First-principles data

Mg4RhPtIn2 (No. 187)
functional: r2SCAN
modulus of elasticity in shear: 28.4 GPa
E-modulus: 76.7 GPa
Poisson's ratio: 0.35
crystal density: 6.68 g/cm3
hydrostatic bulk modulus: 84.0 GPa
universal elastic anisotropy index: 0.83

SrCr3(BO3)4 (R32)
functional: r2SCAN+U
magnetization M: 0.40 Bohr magnetons per atom

Ag3ZrBr7 (Cm)
functional: r2SCAN+rVV10
number of electrons in occupied 4d states per Ag atom: 9.9
Ag 4d-band center vs. VBM (occupied states): -2.38 eV
number of electrons in occupied 4d states per Zr atom: 2.5
number of electrons in occupied 4p states per Br atom: 5.4
Br 4p-band center vs. VBM (occupied states): -2.49 eV

LaPd7P2 (No. 139)
functional: r2SCAN
CIELAB lightness: 74
CIELAB a*: 0.00
CIELAB b*: 1
chroma C*: 1

Mn3PtO8 (No. 166)
functional: r2SCAN+U+rVV10
site-resolved magnetic moment (Mn): 2.75 μB

AuSb(PO4)2 (No. 12)
functional: r2SCAN
crystal density: 4.69 g/cm3

MoRhPd2 (No. 160)
functional: r2SCAN
imaginary part of the interband dielectric function at 3 eV: 18
imaginary part of the interband dielectric function at 5 eV: 7.0

YSc2S3 (No. 71)
functional: r2SCAN
volume per atom: 18.9 Å3/atom

C8H4Cl2N2S2 (P-1)
functional: r2SCAN+rVV10
theoretical direct band gap: 1.37 eV

Ta4WCr (No. 123)
functional: r2SCAN
C11: 348 GPa
C12: 153 GPa
C13: 159 GPa
C33: 334 GPa
C44: 60.0 GPa
C66: 53.7 GPa

CaPdUO6 (No. 163)
functional: r2SCAN
E_above_hull: 79 meV/atom
E_coh: 5.58 eV per atom
crystal density: 6.41 g/cm3
ΔHf (incl. SOC): -2.423 eV per atom

ZrTeS (No. 12)
functional: r2SCAN+rVV10
N_4d(EF) of Zr in states/(eV·Zr atom): 0.093
N_5s(EF) of Te in states/(eV·Te atom): 0.001
N_5p(EF) of Te in states/(eV·Te atom): 0.015
N_3p(EF) of S in states/(eV·S atom): 0.014

ZrNb4Mo5 (No. 123)
functional: r2SCAN
CIELAB lightness: 79
CIELAB a*: 3
CIELAB b*: 1
chroma C*: 3

Tl2PbIn2Br6 (C2/m)
functional: HSE06
theoretical direct band gap: 2.49 eV
theoretical band gap in the presence of spin-orbit coupling: 2.28 eV
theoretical direct band gap with SOC: 2.28 eV

CaIr3Si2 (No. 191)
functional: r2SCAN
modulus of elasticity in shear: 108 GPa
E-modulus: 274 GPa
Poisson's ratio: 0.27
crystal density: 11.4 g/cm3
hydrostatic bulk modulus: 195 GPa
universal elastic anisotropy index: 0.12

BaMgPdGe2 (I-4m2)
functional: r2SCAN
E_form: -0.60 eV per atom

ordered GeSe0.5S1.5 (No. 8)
functional: r2SCAN+rVV10
C44: 1.8 GPa
C55: 3.8 GPa
C66: 2.4 GPa
C15: -3.9 GPa
C25: 2.9 GPa
C35: 4.0 GPa

Rb3Y(BO3)2 (No. 164)
functional: r2SCAN
mean net atomic charge of Rb from Bader analysis: 0.84 e
mean net atomic charge of Y from Bader analysis: 2.29 e
mean net atomic charge of B from Bader analysis: 2.39 e
mean net atomic charge of O from Bader analysis: -1.60 e

Tl4Sb2S5 (No. 8)
functional: r2SCAN+rVV10
mean net atomic charge of Tl from Bader analysis: 0.58 e
mean net atomic charge of Sb from Bader analysis: 1.14 e
mean net atomic charge of S from Bader analysis: -0.92 e

Cs2Pb2NpS6 (No. 12)
functional: HSE06
theoretical electronic band gap: 1.40 eV

Ag2FeScO4 (No. 164)
functional: r2SCAN+U
in-plane (ab) electron effective mass: 12 mₑ
electron effective mass along c: 7.0 mₑ

ZnVSF5 (No. 2)
functional: r2SCAN+U shifted to the HSE06 gap
index of refraction at 49° to the b-axis for a wavelength of 589 nm: 0.43
refractive index for 589 nm light polarised at an angle of 42° to the a-axis: 1.57
principal refractive index at 589 nm (axis inclined 22° to c): 1.74

IrGe (P63/mmc)
functional: r2SCAN
E_form: -0.28 eV per atom
observed: IrGe (Pnma): formation enthalpy = -66.21 kJ/mol (direct synthesis calorimetry)

Mg2NiBr6 (C2/m)
functional: r2SCAN+U+rVV10
b-axis hole effective mass: 0.57 mₑ
effective mass of holes in a direction inclined at 26° to [101]: 14 mₑ

Na2TmWO4(PO4) (No. 73)
functional: r2SCAN
average Bader volume per Na atom: 9.7 Å3
average Bader volume per Tm atom: 11.5 Å3
average Bader volume per W atom: 11.7 Å3
average Bader volume per P atom: 2.7 Å3
average Bader volume per O atom: 17.0 Å3

Ti4MnRh (No. 123)
functional: r2SCAN
max. atomic-sphere spin moment ms: 1.89 μB

La4PtS7 (C2/m)
functional: r2SCAN
N_5d(EF) of La in states/(eV·La atom): 0.024
N_4f(EF) of La in states/(eV·La atom): 0.016
N_5d(EF) of Pt in states/(eV·Pt atom): 0.84
N_3p(EF) of S in states/(eV·S atom): 0.16

Y5NiCu4 (No. 123)
functional: r2SCAN
unscreened intraband plasma energy: 4.83 eV
lowest of the three principal unscreened plasma energies: 4.12 eV
energy of the lowest plasmon mode: 12.18 eV
LSPR quality factor −ε′/ε″ (λ = 633 nm): 0.45
solar absorptance αs (opaque): 39 %
T_lum (film thickness 10 nm): 49 %

Ta4Nb3Ni6 (No. 166)
functional: r2SCAN
unscreened intraband plasma energy: 2.67 eV
lowest of the three principal unscreened plasma energies: 2.61 eV
energy of the lowest plasmon mode: 19.48 eV
LSPR quality factor −ε′/ε″ (λ = 633 nm): 0.18
solar absorptance αs (opaque): 35 %
T_lum (film thickness 10 nm): 19 %

KLa9Si6O26 (No. 143)
functional: r2SCAN
E_above_hull: 0.0 meV/atom
E_coh: 6.81 eV per atom
crystal density: 5.24 g/cm3

PtGeTe (No. 31)
functional: r2SCAN
reflectance at 450 nm: 55 %
reflectance at 550 nm: 51 %
reflectance at 633 nm: 54 %
reflectance at 650 nm: 54 %

YNi2Al5 (Immm)
functional: r2SCAN
number of electrons in occupied 4d states per Y atom: 2.1
Y 4d-band center vs. EF (occupied states): -2.39 eV
number of electrons in occupied 3d states per Ni atom: 8.9
Ni 3d-band center vs. EF (occupied states): -2.46 eV
number of electrons in occupied 3p states per Al atom: 2.3
Al 3p-band center vs. EF (occupied states): -3.74 eV